DFT results

We ran PBEsol on CsRbSn4Cl5Br5 in P1 and found that its ΔH_f is -1.4 eV/atom.
When the (001) surface of Nb (niobium metal) (d_slab = 6.6 Å) is calculated with PBE, the average DOS within approximately ±0.2 eV of the Fermi level is 1.826 states/eV per atom.
We ran PBEsol on L12 TiPd3 in Pm-3m and found that its lattice parameter a is 3.866 Å, its D_calc is 10.55 g cm⁻³, its average nearest-neighbour interatomic distance is 2.734 Å and its smallest interatomic separation is 2.734 Å. In the lab, it shows a = 3.82 Å (diffraction).
We ran r2SCAN+SOC on the (0001) surface of Lu in P63/mmc (10.7 Å film) and found that its WF is 3.5 eV. Experimentally, Lu (hcp, P63/mmc) has a work function of 3.3 eV.
We ran GFN1-xTB (tight binding) on CuAu-ordered GaInP2 in P-4m2 and found that its Hill shear modulus is 31.08 GPa, its Young's modulus (Voigt–Reuss–Hill average) is 81.59 GPa, its frequency of the highest optical mode at Γ in the computed cell is 335.1 cm-1, its enthalpy of mixing ΔH_mix from the F-43m end members InP and GaP is -126 meV atom⁻¹, its ν_H is 0.313 and its aggregate compressional wave velocity V_P is 5.179 km s⁻¹.
When v_Te^0 in ZrSeTe in P3m1 (27-site supercell, all Δμ = 0 relative to the elemental phases) is calculated with MACE-MPA-0 (machine-learned potential) (remark: doubtful: it includes the strain energy of another functional's geometry), the E_f is 1.4 eV.
When YNbO4 (yttrium niobate) in P21/c is calculated with PBE, the ΔH_f is -3.1 eV/atom.
When V2TiHfSi8 in Cm is calculated with PBEsol (remark: doubtful: it includes the strain energy of another functional's geometry), the enthalpy of mixing ΔH_mix from the Amm2 end members TiVSi4 and HfVSi4 is 9.430 meV atom⁻¹.
When the (11-20) surface of MgSnAs2 in R3m (6.4 Å film) is calculated with revPBE (remark: doubtful: it includes the strain energy of another functional's geometry), the surface energy per unit area is 0.5 J m⁻².
We ran LDA on the (0001) surface of rhombohedral Sb in R-3m (7.4 Å film) and found that its WF is 4.6 eV. In experiments on Sb (rhombohedral, R-3m), the work function is 4.6 eV.
We ran HSE06@PBE on the (11-20) surface of wurtzite MgTe in P63mc (6.8 Å film) and found that its calculated band-gap energy is 3.5 eV. When bulk MgTe (β, wurtzite, P63mc) is measured, the band gap is 3.49 eV (direct).
When C_O in rutile hafnia in P42/mnm (1 in every 16 substituted) is calculated with PBE (remark: doubtful: it includes the strain energy of another functional's geometry), the ΔE_sub is 9.2 eV.
When a 2D form of PbSe (lead(II) selenide) is calculated with PBEsol, the electron affinity χ is 3.3 eV.
When Sn2Ge6TeSSe6 in Cm is calculated with SevenNet-l3i5 (machine-learned potential) (remark: doubtful: it includes the strain energy of another functional's geometry), the ΔH_f is -0.2 eV/atom.
We ran PBEsol on the (001) surface of SnSTe in F-43m (d_slab = 16.9 Å) and found that its average DOS within approximately ±0.2 eV of the Fermi level is 0.279 states/eV per atom.
We ran PBE on the (101) surface of Ta2Si (ditantalum silicide) in I4/mcm (d_slab = 5.9 Å) and found that its average DOS within approximately ±0.2 eV of the Fermi level is 0.903 states/eV per atom.